Simulation summary

Calculations on WO₂Cl₂ (tungstyl chloride) in Pmc2₁ with r²SCAN+D4 yield a V/N of 23.7 Å³ per atom. With r2SCAN, we obtain for PoO₂ (polonium(IV) oxide) in Fm3̄m a V/N of 13.5 Å³ per atom. In experiments on it, the volume is 14.93 Å³/atom (diffraction). With r2SCAN, we obtain for AgInGeSe4 in Pnma a V/N of 25.6 Å³ per atom. Calculations on the platinum gallium silicide PtGaSi in F4̄3m with PBEsol yield a V/N of 16.6 Å³ per atom. With r2SCAN, we obtain for Ba(OH)Cl (barium chloride hydroxide) in P6₃mc a V/N of 22.1 Å³ per atom. With r2SCAN, we obtain for ScSn₄ intermetallic in Cmcm a V/N of 25.4 Å³ per atom. With r2SCAN, we obtain for InBi₂O₄Br in P4/mmm a V/N of 16.9 Å³ per atom. With r²SCAN+rVV10, we obtain for the magnesium scandium telluride MgSc₂Te₄ in Fd3̄m a V/N of 31.3 Å³ per atom. Calculations on the silver cadmium niobium fluoride AgCd₂NbF₆ in R3̄ with vdW-DF3-opt2 yield a V/N of 15.6 Å³ per atom. With r2SCAN, we obtain for BaGa2SnSe6 in P1 a V/N of 28.6 Å³ per atom. Calculations on triclinic niobium trisulphide with r²SCAN+rVV10 yield a V/N of 19.2 Å³ per atom. Calculations on Li2ZnTeSe in P3m1 with r2SCAN yield a V/N of 21.7 Å³ per atom. Calculations on LiIrZnAl intermetallic in F4̄3m with PBEsol yield a V/N of 13.3 Å³ per atom. With r²SCAN+rVV10, we obtain for CsPbSn₄ intermetallic in P6/mmm a V/N of 33.8 Å³ per atom. Calculations on the zirconium vanadium beryllium silicide Zr₃VBe₃Si₃ in Amm2 with r2SCAN yield a V/N of 14.6 Å³ per atom. Calculations on Sc₂LiH₃O₂ in R3m with r2SCAN yield a V/N of 9.2 Å³ per atom. With r2SCAN, we obtain for the mercury hafnium fluoride HgHfF₆ in I4/m a V/N of 19.0 Å³ per atom. Calculations on the potassium magnesium iridium hydride K₃MgIrH₆ in R3̄m with r2SCAN yield a V/N of 21.2 Å³ per atom. With r²SCAN+rVV10, we obtain for AgCs₂PSe₄ in C2 a V/N of 33.2 Å³ per atom. With HSE06+D3, we obtain for GaIn₂AsSe₃ in P3m1 a V/N of 25.0 Å³ per atom. Calculations on Ba2H3Cl in P-3m1 with r²SCAN+rVV10 yield a V/N of 20.2 Å³ per atom. Calculations on Mo₂BC (molybdenum boron carbide) in Cmcm with PBE yield a V/N of 10.4 Å³ per atom. With r2SCAN, we obtain for LiTlIn intermetallic in P4mm a V/N of 22.9 Å³ per atom. With r²SCAN+rVV10, we obtain for the calcium silver iodide Ca₂Ag₂I in R3̄m a V/N of 29.6 Å³ per atom. Calculations on SrZrB₂O₆ in R3̄ with r2SCAN yield a V/N of 12.2 Å³ per atom. Calculations on the lithium barium antimonide Li₄BaSb₂ in P6₃/mmc with r2SCAN yield a V/N of 24.8 Å³ per atom. Calculations on ThNi4Ge12 in Im-3 with r2SCAN yield a V/N of 17.0 Å³ per atom. With r2SCAN, we obtain for CaF2-type Ga₂Pt a V/N of 17.4 Å³ per atom. When it is measured, the volume is 17.21 Å³/atom (diffraction). Calculations on Ac₂RuZn intermetallic in P4/mmm with r2SCAN yield a V/N of 27.5 Å³ per atom. Calculations on LiCa₂Tl intermetallic in Fm3̄m with r2SCAN yield a V/N of 28.4 Å³ per atom. With r²SCAN+rVV10, we obtain for Pt₂Bi₃ intermetallic in P6₃/mmc a V/N of 24.6 Å³ per atom. With PBEsol, we obtain for CsInF4 in Amm2 a V/N of 20.4 Å³ per atom.